First-principles data

a learned potential (on structures that it relaxed and DFT didn't) predicts that Ga₄V₂O₉ [C2/m] (ion: H, by: interstitial, directions: 1) has a MLIP migration barrier of interstitial H along the lowest-energy path of 0.462 eV.
DFT (r2SCAN) gives Dy₂Ga₂Al [Immm] a mass per unit volume of 7.57 g/cm³, an energy relative to competing phases of 53 meV/atom and a DOS at the Fermi level of 0.64 per eV per atom.
r2SCAN+rVV10 gives a (130)-oriented Zr₃AlO surface [Cmcm] a WF of 3.9 eV.
DFT (r2SCAN) predicts that La₂CCl [R-3m] has an incompressibility of 68 GPa.
r2SCAN+rVV10 gives RbLi₂AsSe₄ [I-42m] a cell volume per atom of 26 Å³/atom.
r2SCAN+rVV10 gives the (102) surface of BaAu2Bi2 [P21/m] a WF of 3.9 eV.
the study of a defect (r2SCAN+rVV10, against HSE06's band edges) predicts that Hᵢ in GaAl₄Sb₅ [Imm2] has an energy of formation of the defect with the Fermi energy at the gap centre, in the growth limit that favours it of 1.69 eV.
r2SCAN+rVV10 predicts that CaMnSe₂ [R-3m] has an elongation of the Wulff shape of 1, a flatness of the equilibrium crystal shape of 1.01, a fractional area of the dominant set of symmetry-equivalent faces on the Wulff polyhedron of 98 %, an average surface energy of the equilibrium crystal shape of 0.52 J/m², an energy of formation of a 5 nm nanocrystal of -1.471 eV/atom and a particle sphericity from the Wulff construction of 0.81.
DFT (r2SCAN) predicts that SrCa₂Zn [P4mm] has a mass per unit volume of 2.69 g/cm³, an energy relative to competing phases of 31 meV/atom, an energy of cohesion of 1.96 eV/atom and a DOS at the Fermi level of 0.93 per eV per atom.
r2SCAN+rVV10 predicts that CdBiSb [P1] has a mean energy for a set of vacant lattice sites of 0.61 eV.
DFT (r2SCAN) predicts that a (10-11)-oriented tricalcium silicate surface [P6₃mc] (remark: may be polar) has a surface energy γ of 1.2 J/m².
vdW-DF-cx predicts that tetradymite Bi₂Te₂S has a net magnetic moment μ of 0.0 μB per atom.
r2SCAN+rVV10 gives gamma-diindium triselenide a cell volume per atom of 29 Å³/atom. When it is measured, the volume is 28.22 Å³/atom (diffraction).
r2SCAN+rVV10 gives La5SnSe4 [I4/m] a cell volume per atom of 30 Å³/atom.
DFT-PBEsol predicts that jagüéite (Cu₂Pd₃Se₄) has a mass per unit volume of 8.32 g/cm³, an energy relative to competing phases of 3 meV/atom and a DOS at the Fermi level of 0.24 per eV per atom. Measurements on Cu2Pd3Se4 (P21/c) find a density of 8.02 g/cm³ (jagueite, natural, slightly Ag-bearing, X-ray density).
DFT (r2SCAN) gives TbNiGe₂ [Cmcm] a mass per unit volume of 8.56 g/cm³, an energy relative to competing phases of -19 meV/atom and a DOS at the Fermi level of 0.39 per eV per atom.
r2SCAN+U gives FeTiTaO₆ [P4₂nm] a net magnetic moment μ of 0.0 μB per atom.
an optimally tuned hybrid (PBE-based, with a spin-orbit correction) gives PbZrO₄ [I4₁/a] a calculated band gap indirectness (E_dir − E_g) from the optimally tuned hybrid of 0.00 eV.
DFT (r2SCAN) predicts that HgSb₂O₆ [P-31m] has a cell volume per atom of 13 Å³/atom.
r2SCAN+rVV10 gives BiScS₃ [R3c] a mass per unit volume of 4.91 g/cm³, an energy relative to competing phases of 40 meV/atom and an energy of cohesion of 4.47 eV/atom.
r2SCAN+rVV10 gives ErBi [Fm-3m] an E_f of -1.1 eV/atom. Measurements on it find a formation enthalpy of -0.933 eV per atom (give or take 0.052, at 300 K, by direct isoperibolic calorimetry).
DFT (r2SCAN) gives the (10-19) surface of Rh5B4 [P63/mmc] a surface energy γ of 2.2 J/m².
r2SCAN+rVV10 predicts that InAlSb₂ [P-4m2] has a mass per unit volume of 5.04 g/cm³, an energy relative to competing phases of 8 meV/atom and an energy of cohesion of 3.21 eV/atom.
DFT (r2SCAN) gives Ti₄MoGe₃ [I4/mcm] an incompressibility of 159 GPa.
DFT (r2SCAN) gives the (210) surface of Ti3Pt [Pm-3n] a surface energy γ of 2.2 J/m².
HSE06+D3 predicts that YBiSe3 [Pnma] has an E_f of -1.3 eV/atom.
DFT (r2SCAN) gives a (010)-oriented Pd₆P surface [P2₁/c] a WF of 4.9 eV.
r2SCAN+rVV10 predicts that Al₂SnO₅ [Cmcm] has a net magnetic moment μ of 0.0 μB per atom.
r2SCAN+rVV10 predicts that Y₃InO [Pm-3m] has a net magnetic moment μ of 0.0 μB per atom.
B3LYP predicts that Ba₈Sr₇Bi₈PtIn₈O₄₈ [P1] has a mass per unit volume of 7.22 g/cm³ and an energy relative to competing phases of 43 meV/atom.
r2SCAN+rVV10 gives Lu₃SbO₇ [Cmcm] a cell volume per atom of 12 Å³/atom.
DFT (r2SCAN) predicts that the (101) surface of pirquitasite (silver zinc tin sulfide) [I-4] has a surface energy γ of 0.4 J/m².